Computed values

With r2SCAN, we obtain for Ir₃Si₂ (P3̄m1) a V/N of 14.1 Å3/atom. With r2SCAN, we obtain for VTiP (Pnma) a V/N of 13.4 Å3/atom. Calculations on Mn₂Si₃ (P4̄c2) with r2SCAN yield a V/N of 12.5 Å3/atom. Calculations on MnS·H₂O (Pmmn) with r2SCAN+rVV10 yield a V/N of 12.4 Å3/atom. With PBE, we obtain for RhMnGe (Ima2) a V/N of 14.8 Å3/atom. As measured, RhMnGe (Ima2) has a volume of 14.71 Å³/atom (diffraction). Calculations on NiRb₃O₂ (P3₁21) with r2SCAN yield a V/N of 24.3 Å3/atom. With r2SCAN, we obtain for Sn₃Ni₃Ti₂Gd (P3m1) a V/N of 18.9 Å3/atom. Calculations on B₅SeS₄ (P1̄) with r2SCAN yield a V/N of 15.0 Å3/atom.